Simulation summary

| Compound | Symmetry | Case | Method | Remark | Result | expt. |
|---|---|---|---|---|---|---|
| orthorhombic Ga3P2N | Cmc21, no. 36 | +0.8% uniaxial deformation along [001] | vdW-DF-cx | - | harmonic average of the effective mass of holes over crystal directions 0.294 m0; elastic strain energy 0.708 meV per atom; uniaxial stress (+ tensile, − compressive) 1.603 GPa | - |
| cubic BaTiO3 | Pm-3m, no. 221 | +3% equibiaxial strain in (001), other strain components zero | DFT-PBE | doubtful | harmonic average of the effective mass of holes over crystal directions 1.231 m0 | - |
| monoclinic Pb6SeS5 | C2/m, no. 12 | ε_biax = -1.5% in the (010) plane | DFT-PBE | - | harmonic average of the effective mass of holes over crystal directions 0.136 m0; elastic strain energy 4.012 meV per atom; average in-plane stress (tensile positive) -1.548 GPa | - |
| orthorhombic NaPBr4 | Cmcm, no. 63 | in the NaBBr4 lattice | PBE+D3(BJ) | doubtful | harmonic average of the effective mass of holes over crystal directions 2.357 m0 | - |
| tetragonal Be4CdS5 | I-4m2, no. 119 | - | DFT-PBEsol | - | harmonic average of the effective mass of holes over crystal directions 0.606 m0 | - |
| Li2Sr2CTe | Pmn21 | +1.6% uniaxial strain along [100], other dimensions held | DFT-PBEsol | - | harmonic average of the effective mass of holes over crystal directions 0.447 m0; elastic strain energy 1.050 meV per atom; uniaxial stress (+ tensile, − compressive) 1.218 GPa | - |
| Al2TaNbO8 | Cm | -0.75% biaxial strain in the (001) plane | WC | - | harmonic average of the effective mass of holes over crystal directions 2.748 m0; elastic strain energy 1.605 meV per atom; average in-plane stress (tensile positive) -2.984 GPa | - |
| trigonal GaAl2N3 | P3m1, no. 156 | +3% [0001] uniaxial strain, lateral dimensions fixed | DFT-PBE | doubtful | harmonic average of the effective mass of holes over crystal directions 0.532 m0 | - |
| orthorhombic TiSiO4 | Cmmm, no. 65 | - | revPBE | - | harmonic average of the effective mass of holes over crystal directions 1.974 m0 | - |
| vacancy-ordered double perovskite Cs2PbCl6 | Fm-3m | - | DFT-r2SCAN | doubtful | harmonic average of the effective mass of holes over crystal directions 1.757 m0 | - |
| wurtzite MgS | P63mc, no. 186 | - | DFT (LDA) | - | harmonic average of the effective mass of holes over crystal directions 0.668 m0 | - |
| tetragonal YScInN3 | I4mm, no. 107 | ε_biax = -1% in the (100) plane | DFT-r2SCAN | - | harmonic average of the effective mass of holes over crystal directions 0.417 m0; elastic strain energy 3.212 meV per atom; average in-plane stress (tensile positive) -4.032 GPa | - |
| rhombohedral Cs2In2Br3F3 | R3m, no. 160 | ε_biax = +3.6% in the (0001) plane | DFT-PBE | - | harmonic average of the effective mass of holes over crystal directions 1.306 m0 | - |
| monoclinic ordered In0.5Ga0.5N | Cm, no. 8 | -3% uniaxial deformation along [001] | revPBE+D3(BJ) | - | harmonic average of the effective mass of holes over crystal directions 0.214 m0 | - |
| 10H-SiC | P3m1, no. 156 | -1% uniaxial deformation along [1-100] | GFN1-xTB (tight binding) | - | harmonic average of the effective mass of holes over crystal directions 0.999 m0; elastic strain energy 1.249 meV per atom; uniaxial stress (+ tensile, − compressive) -3.545 GPa | unstrained SiC (6H, P63mc): hole mass = 1 m_e |
| cubic CsPbBr3 | Pm-3m | +3% uniaxial strain along [110] | DFT (LDA) | - | harmonic average of the effective mass of holes over crystal directions 0.154 m0 | unstrained CsPbBr3 (Pnma): hole mass = 0.24 m_e (single crystal, angle-resolved photoelectron spectroscopy) |
| ilmenite-type LiNbO3 | R-3, no. 148 | - | DFT (LDA) | - | harmonic average of the effective mass of holes over crystal directions 1.726 m0 | - |
| GeSi3O8 | C2 | +1.6% biaxial strain in the (001) plane | DFT (LDA) | - | harmonic average of the effective mass of holes over crystal directions 2.345 m0; elastic strain energy 0.821 meV per atom; average in-plane stress (tensile positive) 0.763 GPa | - |
| cubic Cs2HgSe | Fm-3m, no. 225 | - | vdW-DF-C09 | - | harmonic average of the effective mass of holes over crystal directions 0.917 m0; Hill shear modulus 10.77 GPa; modulus of elasticity (Hill average) 28.21 GPa; elastic stiffness constant C11 29.82 GPa; elastic stiffness constant C12 22.16 GPa | - |
| tetragonal LiOH | P4/nmm, no. 129 | ε_biax = +1% in the (001) plane | rev-vdW-DF2 | - | harmonic average of the effective mass of holes over crystal directions 1.888 m0; elastic strain energy 0.213 meV per atom; average in-plane stress (tensile positive) 0.767 GPa | - |
| orthorhombic Li2S3 | Cmc21, no. 36 | - | DFT-PBE | - | harmonic average of the effective mass of holes over crystal directions 1.379 m0 | - |
| orthorhombic Sr3ZrHfTiO9 | Amm2, no. 38 | +1.5% equibiaxial strain in (100), other strain components zero | DFT (LDA) | - | harmonic average of the effective mass of holes over crystal directions 1.369 m0; elastic strain energy 7.229 meV per atom; average in-plane stress (tensile positive) 6.080 GPa | - |
| trigonal ordered WS0.75Se1.25 | P3m1, no. 156 | +2% equibiaxial strain in (0001), other strain components zero | revTPSS | - | harmonic average of the effective mass of holes over crystal directions 0.741 m0 | - |
| Ba3ZrSn2O9 | P4/mmm | - | vdW-DF2 | - | harmonic average of the effective mass of holes over crystal directions 1.443 m0 | - |
| monoclinic Ta2O5 | Cm, no. 8 | +1.5% uniaxial deformation along [001] | DFT-PBE | - | harmonic average of the effective mass of holes over crystal directions 2.284 m0; elastic strain energy 2.406 meV per atom; uniaxial stress (+ tensile, − compressive) 4.113 GPa | - |
| PbZnTe2 | R3m | - | rev-vdW-DF2 | - | harmonic average of the effective mass of holes over crystal directions 0.384 m0 | - |
| trigonal Ba3SrTa2O9 | P-3m1, no. 164 | ε_biax = +1% in the (11-20) plane | AM05 | - | harmonic average of the effective mass of holes over crystal directions 1.775 m0; elastic strain energy 1.749 meV per atom; average in-plane stress (tensile positive) 1.728 GPa | - |
| Tl2As2SnS6 | P-3 | -2.4% biaxial strain in the (0001) plane | DFT-r2SCAN | - | harmonic average of the effective mass of holes over crystal directions 1.333 m0; elastic strain energy 10.87 meV per atom; average in-plane stress (tensile positive) -2.726 GPa | - |
| rhombohedral CaPbC2O6 | R-3, no. 148 | - | AM05 | doubtful | harmonic average of the effective mass of holes over crystal directions 2.897 m0 | - |
| trigonal Sc6GaAlN8 | P3m1, no. 156 | - | DFT-PBEsol | - | harmonic average of the effective mass of holes over crystal directions 0.359 m0 | - |
| trigonal Mg4GeSiO8 | P3m1, no. 156 | ε_biax = +0.75% in the (10-10) plane | DFT-PBEsol | - | harmonic average of the effective mass of holes over crystal directions 3.617 m0; elastic strain energy 0.823 meV per atom; average in-plane stress (tensile positive) 1.902 GPa | - |
| monoclinic AgSO3 | P21/m, no. 11 | - | LDA+U | - | harmonic average of the effective mass of holes over crystal directions 2.341 m0 | - |